Simulation summary

Formula & Symmetry & Case & measured & Functional & Result \\
\hline
RbSn$_2$Cl$_5$ & No. 140 & - & - & HSE & theoretical least direct gap 3.88 eV; theoretical band gap with spin-orbit coupling 3.72 eV \\
Cu3Au-type Pt$_3$Pb & - & wavelength: 633, thickness: 10 & - & r²SCAN & least plasma energy over polarisations 2.15 eV; ratio of the second-greatest to the greatest of the three principal plasma energies 1; reflectance at 633 nm 59 %; plasmonic quality −ε1/ε2 at 633 nm 0.00; lightness L* 85; redness a* -7 \\
Pb$_2$HgBr$_6$ & No. 2 & - & - & HSE & theoretical band gap 3.4 eV \\
Mg$_2$Ag$_2$Al & No. 107 & - & - & r²SCAN & volume 18 Å³ per atom \\
TmTl$_3$ & No. 123 & - & TmTl3 (Pm-3m): volume = 25.22 Å³/atom (diffraction) & r²SCAN & volume 27 Å³ per atom \\
LuSbTe & P4/nmm & - & - & r²SCAN+rVV10 & net magnetic moment 0.0 μB per atom \\
BiTaO4 & P21/c & - & - & r²SCAN & formation energy -2.4 eV per atom \\
Zr$_2$SbP & No. 194 & - & - & r²SCAN & share of sunlight that a flat surface absorbs 48 %; plasmonic quality −ε1/ε2 at 633 nm 0.00; reflectance at 633 nm 45 %; transmittance of daylight through a film 10 nm thick 28 %; contrast of the reflectance between polarisations at 633 nm 11 points; mean ε2 of the transitions between bands from 800 to 2500 nm 34.3 \\